DFT results

At the DFT (PBE) level, rhombohedral MgBaSeTe (space group R3m, no. 160) shows a lattice constant a of 4.471 Å, a lattice constant c of 21.93 Å, a density of 4.831 g/cm³ and a mean distance to the nearest neighbour of 3.048 Å.

According to DFT (PBE), orthorhombic NiFeMn (space group Fmm2, no. 42) has a lattice constant a of 3.497 Å, a lattice constant b of 3.575 Å, a lattice constant c of 10.61 Å, a density of 8.483 g/cm³ and a mean distance to the nearest neighbour of 2.470 Å.

According to PBE+U, farringtonite-type Co3P2O8 (space group P21/c) has a lattice constant a of 5.085 Å, a lattice constant b of 8.439 Å, a lattice constant c of 8.912 Å and a β of the conventional cell of 120.3 °. In experiments on it, a = 5.063, b = 8.361, c = 8.788 Å (farringtonite-type monoclinic, P21/c setting, powder XRD, on the paper's own axes).

According to DFT (r2SCAN), monoclinic Sc2YN3 (space group C2/c, no. 15) has a lattice constant a of 5.695 Å, a lattice constant b of 9.874 Å, a lattice constant c of 5.682 Å, a density of 4.864 g/cm³, a mean distance to the nearest neighbour of 2.270 Å and a β of the conventional cell of 109.3 °.

According to DFT (PBEsol), monoclinic ordered Zr0.5Ti0.5SiO4 (space group Pm, no. 6) has a lattice constant a of 5.067 Å, a lattice constant b of 5.771 Å, a lattice constant c of 7.729 Å, a density of 2.375 g/cm³, a mean distance to the nearest neighbour of 1.694 Å and a β of the conventional cell of 90.22 °.

According to DFT (PBE), hexagonal Pt2LaB (space group P6222, no. 180) (+3% isotropic strain within the (0001) plane) has a lattice constant a of 5.730 Å, a lattice constant c of 7.675 Å, a density of 12.32 g/cm³, a mean distance to the nearest neighbour of 2.387 Å, a shortest distance from La to its first shell of neighbours of 3.089 Å and a longest distance from La to its first shell of neighbours of 3.455 Å. In experiments on unstrained Pt2LaB (P6222), a = 5.522, c = 7.898 Å (diffraction).

According to DFT (PBE), Mg2SnSiN4 (space group I-4) has a lattice constant a of 4.742 Å, a lattice constant c of 8.888 Å, a density of 4.178 g/cm³, a mean distance to the nearest neighbour of 1.898 Å, a shortest distance from Mg to its first shell of neighbours of 2.090 Å and a longest distance from Mg to its first shell of neighbours of 2.133 Å.

According to DFT (r2SCAN), rutile HfO2 has a lattice constant a of 4.838 Å, a lattice constant c of 3.220 Å, a density of 9.273 g/cm³ and a mean distance to the nearest neighbour of 2.087 Å. Experimentally, HfO2 (phase not stated) has a density of 10 g/cm³.

At the DFT (PBEsol) level, monoclinic Al6CuNi4Pt (space group Pm, no. 6) (+0.5% strain applied along the [010] axis) shows a lattice constant a of 6.504 Å, a lattice constant b of 2.935 Å, a lattice constant c of 8.213 Å, a density of 7.330 g/cm³, a mean distance to the nearest neighbour of 2.489 Å and a shortest distance from Ni to its first shell of neighbours of 2.450 Å.

At the DFT (PBEsol) level, orthorhombic NiPdGe2 (space group Pmn21, no. 31) shows a lattice constant a of 3.518 Å, a lattice constant b of 5.537 Å, a lattice constant c of 5.979 Å, a density of 8.850 g/cm³, a mean distance to the nearest neighbour of 2.406 Å and a shortest distance from Ge to its first shell of neighbours of 2.398 Å.

According to PBE+D3(BJ), orthorhombic HgO has a lattice constant a of 6.715 Å, a lattice constant b of 5.573 Å, a lattice constant c of 3.620 Å and a density of 10.62 g/cm³. Measurements on HgO (Pnma) find a = 6.613, b = 5.521, c = 3.522 Å (diffraction, on the paper's own axes) and a density of 11080 kg/m³ (montroydite).

At the DFT (PBEsol) level, hexagonal MnTe (space group P63/mmc, no. 194) (+3.6% isotropic strain within the (0001) plane) shows a lattice constant a of 4.121 Å, a lattice constant c of 12.52 Å, a density of 6.585 g/cm³, a mean distance to the nearest neighbour of 2.834 Å, a shortest distance from Te to its first shell of neighbours of 2.820 Å and a longest distance from Te to its first shell of neighbours of 2.877 Å. In the lab, unstrained MnTe (hexagonal, P63/mmc) shows a density of 6 g/cm³ (298 K).